Calculated properties

Calculations on Ta$_{6}$PdPt (Pm$\bar{3}$) (+1.6% uniaxial strain along [111]) with BEEF-vdW yield a theoretical E$_{g}$ of 0.0 eV.
Calculations on ordered PbSe$_{0.8}$Te$_{0.2}$ (R3m) with PBEsol0 yield a theoretical E$_{g}$ of 1.7 eV.
Calculations on LiAgB2S4 (I-4) with PBEsol yield a formation energy per atom of -0.6 eV/atom.
Calculations on Ta$_{2}$RhNi$_{8}$ (C2/m) with MACE-MPA-0 (machine-learned potential) yield a softest optical mode frequency at q = 0 (negative if unstable) of 99.66 cm^-1.
With DD-r2SCANH, we obtain for Mg$_{2}$CuAlS$_{4}$ (I$\bar{4}$2m) a theoretical minimum direct band gap of 4.046 eV.
Calculations on Pt$_{3}$Au$_{5}$ (Cmmm) with r2SCAN yield a mean atomic volume of 17 A^3/atom.
Calculations on Pd$_{9}$InSn$_{2}$ (P4/mmm) with SevenNet-0 (machine-learned potential) yield a bulk modulus K of 146 GPa.
With r2SCAN, we obtain for Ti$_{4}$Ag$_{3}$Au$_{5}$ (I4mm) (I4mm order with 40% unlike pairs) a DOS within ~0.4 eV of E$_{F}$ of 0.404 states/eV per atom and a total energy with respect to the Imm2-ordered phase of 9.520 meV atom⁻¹.
Calculations on Ti$_{6}$O (P$\bar{3}$1c) (+3.6% biaxial strain in the (10-10) plane) with r2SCAN yield a lattice parameter c of 9.803 Å, a D$_{calc}$ of 4.538 g/cm³, a mean nearest-neighbour distance of 2.112 Å, a shortest Ti nearest-neighbour distance of 2.101 Å, a distance from titanium to the furthest atom in its first coordination sphere of 2.133 Å and a lattice strain Δd/d$_{0}$ of the (10$\bar{1}$0) planes of -3.356 %. In the lab, unstrained Ti6O (P-31c) shows a = 5.14, c = 9.48 Å (diffraction).
With HSE06, we obtain for Tl$_{2}$SeCl$_{4}$Br$_{2}$ (I4/mmm) (-1.5% biaxial strain in the (001) plane) a lattice parameter a of 7.094 Å, a lattice parameter c of 10.50 Å, a D$_{calc}$ of 4.961 g/cm³, a mean nearest-neighbour distance of 2.685 Å, a shortest Se nearest-neighbour distance of 2.389 Å and a distance from selenium to the furthest atom in its first coordination sphere of 2.563 Å.
Calculations on NaPbCoH$_{6}$ (F$\bar{4}$3m) with AM05 yield a mean atomic volume of 10 A^3/atom.
With PBEsol, we obtain for Fe$_{2}$AlB$_{2}$ MAB phase a distance from boron to the furthest atom in its first coordination sphere of 1.743 Å.
Calculations on GeBr$_{3}$ (R$\bar{3}$) (on the lattice of GeI3) with evGW0@r2SCAN yield a theoretical E$_{g}$ of 6.1 eV.
Calculations on La$_{3}$YIn$_{4}$ (P4/mmm) with HSE06 (remark: doubtful: it includes the strain energy of another functional's geometry) yield a formation energy per atom of -0.6 eV/atom.
With vdW-DF3-opt1, we obtain for Ca$_{2}$NiN$_{2}$ (C2/m) (+0.5% uniaxial strain along [010]) a DOS within ~0.2 eV of E$_{F}$ of 0.364 states/eV per atom.
Calculations on Ni2PtAl3 (P3m1) (-0.5% biaxial strain in the (10-10) plane) with PET-MAD-S 1.6 (machine-learned potential) yield an elastic strain energy of 0.560 meV atom⁻¹ and an average in-plane stress (σ$_{xx}$ + σ$_{yy}$)/2 (tensile > 0) of -1.343 GPa.
With PET-OMAD-S (machine-learned potential), we obtain for La$_{2}$AsBi (Imma) a bulk modulus K of 51 GPa.
Calculations on BaHgGe (P63/mmc) with PBEsol+D3(BJ) (remark: doubtful: it includes the strain energy of another functional's geometry) yield a formation energy per atom of -0.6 eV/atom.
With rSCAN, we obtain for rock-salt InAs (Fm-3m) (at 1 GPa) a mean atomic volume of 23 A^3/atom. Experiment gives InAs (F-43m) at ambient pressure a volume of 27.79 Å³/atom (diffraction).
With BLYP, we obtain for PdPtNi6 (P-6m2) (spins ferromagnetic) a DOS within ~0.2 eV of E$_{F}$ of 1.821 states/eV per atom, a spin polarisation of the electronic states near the Fermi level of -82.16 % and a maximum local spin moment of 0.695 Bohr magnetons.
Calculations on stannite-type CuMn$_{2}$InSe$_{4}$ with r2SCANh yield a theoretical minimum direct band gap of 1.807 eV and a maximum local spin moment of 4.486 Bohr magnetons.
Calculations on Mn$_{3}$Pt$_{2}$Fe$_{3}$ (R$\bar{3}$m) (at 3 GPa) with PBEsol+DMFT (remark: not the ground state) yield a largest long-lived d-shell local moment in the paramagnetic state of 3.263 Bohr magnetons and a highest instantaneous on-site magnetic moment of the d electrons of 3.487 Bohr magnetons.
With r2SCAN, we obtain for silver indium diselenide (AgInSe$_{2}$) (R$\bar{3}$m) a mean atomic volume of 23 A^3/atom. Measurements on AgInSe2 (I-42d) find a volume of 27.00 Å³/atom (diffraction).
Calculations on TaTiNb16 (C2/m) with PBEsol yield a mean atomic volume of 17 A^3/atom.
Calculations on FeCo4Ni8 (C2/m) (at 2 GPa) with BEEF-vdW yield a DOS within ~0.4 eV of E$_{F}$ of 1.092 states/eV per atom, a spin polarisation of the electronic states near the Fermi level of -67.35 % and a maximum local spin moment of 2.641 Bohr magnetons.
With HSE06, we obtain for TaMoN$_{2}$ (P$\bar{6}$m2) a DOS within ~0.2 eV of E$_{F}$ of 0.383 states/eV per atom and an average v$_{F}$ of 5.354 10⁵ m/s.
Calculations on ReCo$_{2}$Si (Fm$\bar{3}$m) with WC yield a net magnetization of 0.7 Bohr magnetons per atom.
Calculations on Ta4NbSe10 (Cm) with BEEF-vdW yield a formation energy per atom of -0.8 eV/atom.
With r2SCAN+D3(BJ), we obtain for hcp Al (P63/mmc) (+1.6% uniaxial strain along [0001]) a DOS within ~0.2 eV of E$_{F}$ of 0.383 states/eV per atom and an average v$_{F}$ of 15.16 10⁵ m/s.
With r2SCAN, we obtain for CuZrP$_{2}$ (P4/nmm) (at 1.5 GPa) a dilatation ΔV/V of -1.035 %.
With HSE06+D3, we obtain for C$_{26}$H$_{8}$F$_{4}$N$_{4}$S$_{2}$ (P2$_{1}$/c) a shortest N nearest-neighbour distance of 1.156 Å and a distance from nitrogen to the furthest atom in its first coordination sphere of 1.156 Å.
With PET-OMat-S (machine-learned potential), we obtain for WSn$_{2}$S$_{4}$Se$_{2}$ (P$\bar{1}$) (P-1 order) (remark: doubtful: it includes the strain energy of another functional's geometry) a total energy with respect to the C2/m-ordered phase of -53.72 meV atom⁻¹.